DFT results

GeO4Ti in No. 9 (with the lattice vectors of GeSiO4) was studied in DFT (PBEsol), where its average high-frequency dielectric constant equals 3.268 and its directionally averaged long-wavelength refractive index equals 1.808.
Within PBEsol+D3(BJ), CGe4Sn in No. 44 (P = 3 GPa) is found to have an average DOS within approximately ±0.2 eV of the Fermi level of 0.145 states/eV per atom.
lithium iodate in No. 173 ((0001) in-plane biaxial strain of +0.8%) was studied in M06-2X, where its calculated VBM–CBM gap equals 8.46 eV. In experiments on unstrained LiIO3 (P63), the band gap is 4.43 eV (experimental indirect gap at room temperature).
Within SevenNet-0 (machine-learned potential), Hf5Pd3 in No. 123 (remark: without LO-TO splitting) is found to have a top zone-centre optical mode of 141 1/cm.